DFT results

When a substitutional Cl impurity at the Se site (ClSe) (next to 3 Mo) in hexagonal MoWSe₄ in P6̄m2, no. 187 (6.25% Cl) is calculated with PBE+D3(BJ) (remark: doubtful), the net spin magnetic moment per cell is 0.118 Bohr magnetons and the max. atomic spin moment ms is 0.035 Bohr magnetons.
We ran PBE+D3(BJ) on the (001) surface of stishovite (SiO2) in P42/mnm (6.7 Å film) and found that its calculated band gap is 2.35 eV. In the lab, bulk SiO2 (P42/mnm) shows an optical gap of 8.75 eV (single crystal, 290 K, optical absorption threshold).
We ran PBEsol on a substitutional As impurity at the S site (AsS) (site 4 of 4) in orthorhombic IrS₂ in Pnma, no. 62 (1 in 32) and found that its unit-cell parameter a is 19.67 Å, its unit cell dimension b is 3.586 Å, its c-axis length is 5.609 Å, its mean dopant–neighbour distance over the 3 closest atoms is 2.441 Å and its relative change in volume per atom is 0.142 %.
We ran PBE on trigonal Pd₆Ge₂Si in P3, no. 143 and found that its density of electronic states g(E) within roughly 0.4 eV on either side of the Fermi level is 0.225 states/eV per atom.